First-principles data

Within r2SCAN+rVV10 shifted to the HSE06 gap, Tl₃HoI₆ (space group C2) is found to have a long-wavelength index of refraction of 2.20, an optical dielectric constant of 4.85, a real part of the complex refractive index at 589 nm of 2.33, an optical birefringence (λ → ∞) of 0.101, an optical anisotropy Δn (589 nm) of 0.130 and an Abbe number of 12.
Within r2SCAN shifted to the HSE06 gap, pyrochlore Sc₂Ge₂O₇ is found to have a long-wavelength index of refraction of 1.99, an optical dielectric constant of 3.96, a real part of the complex refractive index at 589 nm of 2.02, an Abbe number of 44, a direct absorption onset at α = 1 μm⁻¹ of 5.71 eV and a calculated absorption edge offset above E_g of 0.11 eV. Experimentally, Sc2Ge2O7 (C2/m) has a refractive index of 1.847.
Within r2SCAN shifted to the HSE06 gap, Na₂LaYF₈ (space group I-4m2) is found to have a long-wavelength index of refraction of 1.47, an optical dielectric constant of 2.15, a real part of the complex refractive index at 589 nm of 1.47, an optical birefringence (λ → ∞) of 0.008, an optical anisotropy Δn (589 nm) of 0.008 and an Abbe number of 96.
Within r2SCAN+rVV10 shifted to the HSE06 gap, Tl₃Sb₂AsTe₆ (space group C2/m) is found to have a long-wavelength index of refraction of 5.56, an optical dielectric constant of 30.9, a real part of the complex refractive index at 589 nm of 5.82, an optical birefringence (λ → ∞) of 0.178, an optical anisotropy Δn (589 nm) of 0.195 and a direct absorption onset at α = 1 μm⁻¹ of 0.86 eV.
Within r2SCAN shifted to the HSE06 gap, GeO₂ (space group Cc) is found to have a long-wavelength index of refraction of 1.59, an optical dielectric constant of 2.53, a real part of the complex refractive index at 589 nm of 1.61, an optical birefringence (λ → ∞) of 0.027, an optical anisotropy Δn (589 nm) of 0.028 and an Abbe number of 51. As measured, GeO2 (P42/mnm) has an electronic permittivity of 4.4 (along c). As measured, GeO2 (amorphous) has a refractive index of 1.607 (at 589 nm). As measured, GeO2 (hexagonal, P3121) has a size of the birefringence of 0.04.
Within r2SCAN+rVV10 shifted to the HSE06 gap, Cs₃La₂BiSe₆ (space group C2/m) is found to have a long-wavelength index of refraction of 2.43, an optical dielectric constant of 5.88, a real part of the complex refractive index at 589 nm of 2.62, an optical birefringence (λ → ∞) of 0.129, an optical anisotropy Δn (589 nm) of 0.186 and an Abbe number of 8.9.
Within r2SCAN shifted to the HSE06 gap, Tl₃HgZn₂F₉ (space group P-3m1) is found to have a long-wavelength index of refraction of 1.84, an optical dielectric constant of 3.37, a real part of the complex refractive index at 589 nm of 1.88, an optical birefringence (λ → ∞) of 0.002, an optical anisotropy Δn (589 nm) of 0.003 and an Abbe number of 29.
Within r2SCAN+rVV10 shifted to the HSE06 gap, Cs₂PtSe₂ (space group Immm) is found to have a long-wavelength index of refraction of 2.39, an optical dielectric constant of 5.70, a real part of the complex refractive index at 589 nm of 2.58, an optical birefringence (λ → ∞) of 0.567, an optical anisotropy Δn (589 nm) of 0.783 and a direct absorption onset at α = 1 μm⁻¹ of 2.67 eV.
Within r2SCAN shifted to the HSE06 gap, V₂CoIrGe₂ (space group Pm) is found to have a long-wavelength index of refraction of 4.56, an optical dielectric constant of 20.8, a real part of the complex refractive index at 589 nm of 7.22, an optical birefringence (λ → ∞) of 0.051, an optical anisotropy Δn (589 nm) of 0.098 and a direct absorption onset at α = 1 μm⁻¹ of 1.78 eV.
Within r2SCAN shifted to the HSE06 gap, BaNbF₆ (space group C2/m) is found to have a long-wavelength index of refraction of 1.57, an optical dielectric constant of 2.47, a real part of the complex refractive index at 589 nm of 1.58, an optical birefringence (λ → ∞) of 0.033, an optical anisotropy Δn (589 nm) of 0.033 and a direct absorption onset at α = 1 μm⁻¹ of 5.94 eV.
Ca4CrN4 (space group Pnma) was studied in r2SCAN shifted to the HSE06 gap, where its long-wavelength index of refraction equals 2.36, its optical dielectric constant equals 5.57, its real part of the complex refractive index at 589 nm equals 2.57, its optical birefringence (λ → ∞) equals 0.024, its optical anisotropy Δn (589 nm) equals 0.118 and its direct absorption onset at α = 1 μm⁻¹ equals 2.60 eV.
CuFeRhS₄ (space group P4₁22) was studied in r2SCAN shifted to the HSE06 gap, where its long-wavelength index of refraction equals 5.01, its optical dielectric constant equals 25.1, its real part of the complex refractive index at 589 nm equals 3.76, its optical birefringence (λ → ∞) equals 0.102, its optical anisotropy Δn (589 nm) equals 0.140 and its direct absorption onset at α = 1 μm⁻¹ equals 0.54 eV.
Within r2SCAN shifted to the HSE06 gap, Mg2Zn3SeS4 (space group I-4m2) is found to have a long-wavelength index of refraction of 2.18, an optical dielectric constant of 4.74, a real part of the complex refractive index at 589 nm of 2.26, an optical birefringence (λ → ∞) of 0.014, an optical anisotropy Δn (589 nm) of 0.016 and an Abbe number of 20.
Ba₂MnO₃ (space group C2/c) was studied in r2SCAN+U shifted to the HSE06 gap, where its long-wavelength index of refraction equals 2.01, its optical dielectric constant equals 4.05, its real part of the complex refractive index at 589 nm equals 2.07, its optical birefringence (λ → ∞) equals 0.027, its optical anisotropy Δn (589 nm) equals 0.032 and its Abbe number equals 22.
Within r2SCAN+rVV10 shifted to the HSE06 gap, Rb3Os2Br9 (space group P63/mmc) is found to have a long-wavelength index of refraction of 2.08, an optical dielectric constant of 4.33, a real part of the complex refractive index at 589 nm of 1.94, an optical birefringence (λ → ∞) of 0.180, an optical anisotropy Δn (589 nm) of 0.134 and a direct absorption onset at α = 1 μm⁻¹ of 1.77 eV.
Within r2SCAN shifted to the HSE06 gap, Ba₃YRhO₆ (space group R-3c) is found to have a long-wavelength index of refraction of 2.10, an optical dielectric constant of 4.40, a real part of the complex refractive index at 589 nm of 2.15, an optical birefringence (λ → ∞) of 0.099, an optical anisotropy Δn (589 nm) of 0.114 and an Abbe number of 26.